Formula & Symmetry & Case & Method & Remark & Result & lab value \\
\hline
fcc cobalt & - & - & PBE & - & lattice constant a 3.529 Å; density 8.905 g/cm³; mean distance to the nearest neighbour 2.496 Å & a = 3.54 Å (fcc, 300 K), density = 8.8 g/cm³ (fcc, 298 K) \\
Al2AsP & P-4m2 & +1.5% uniaxial strain along [001] & LDA & - & lattice constant a 3.894 Å; lattice constant c 5.613 Å; density 3.119 g/cm³; mean distance to the nearest neighbour 2.386 Å; shortest distance from P to its first shell of neighbours 2.372 Å; longest distance from P to its first shell of neighbours 2.372 Å & - \\
PbSiGe2 & P3m1 & - & r²SCAN & - & lattice constant a 4.180 Å; lattice constant c 13.87 Å; density 6.024 g/cm³; mean distance to the nearest neighbour 2.500 Å; shortest distance from Si to its first shell of neighbours 2.387 Å; longest distance from Si to its first shell of neighbours 2.698 Å & - \\
Zr$_2$N$_2$ClBr & Pmm2, no. 25 & - & PBE+D3(BJ) & - & lattice constant a 3.566 Å; lattice constant b 4.116 Å; lattice constant c 8.372 Å; density 4.404 g/cm³; mean distance to the nearest neighbour 2.321 Å; shortest distance from N to its first shell of neighbours 2.140 Å & - \\
Mg$_2$AgCd & Fm$\bar{3}$m, no. 225 & at 2 GPa & PBEsol & - & lattice constant a 6.647 Å; density 6.083 g/cm³; mean distance to the nearest neighbour 2.878 Å; shortest distance from Cd to its first shell of neighbours 2.878 Å; longest distance from Cd to its first shell of neighbours 2.878 Å; change in volume -2.952 % & - \\
Mg3S2Se & P-3m1 & - & LDA & - & lattice constant a 3.692 Å; lattice constant c 9.045 Å; density 3.359 g/cm³; mean distance to the nearest neighbour 2.599 Å; shortest distance from Se to its first shell of neighbours 2.659 Å; longest distance from Se to its first shell of neighbours 2.659 Å & - \\
CuMnO2 & C2/m & +1.5% uniaxial strain along [010] & PBEsol & - & lattice constant a 5.494 Å; lattice constant b 2.919 Å; lattice constant c 5.828 Å; density 5.509 g/cm³; mean distance to the nearest neighbour 1.849 Å; shortest distance from O to its first shell of neighbours 1.819 Å & CuMnO2 (C2/m): a = 5.592, b = 2.883, c = 5.892 Å (on the paper's own axes); unstrained CuMnO2 (crednerite, C2/m): density = 5.49 g/cm³ (calculated from cell) \\
Hf$_2$VCN$_2$ & Imm2, no. 44 & - & r²SCAN & not the ground state; doubtful & lattice constant a 3.139 Å; lattice constant b 4.457 Å; lattice constant c 9.397 Å; density 11.32 g/cm³; mean distance to the nearest neighbour 2.169 Å; shortest distance from Hf to its first shell of neighbours 2.188 Å & - \\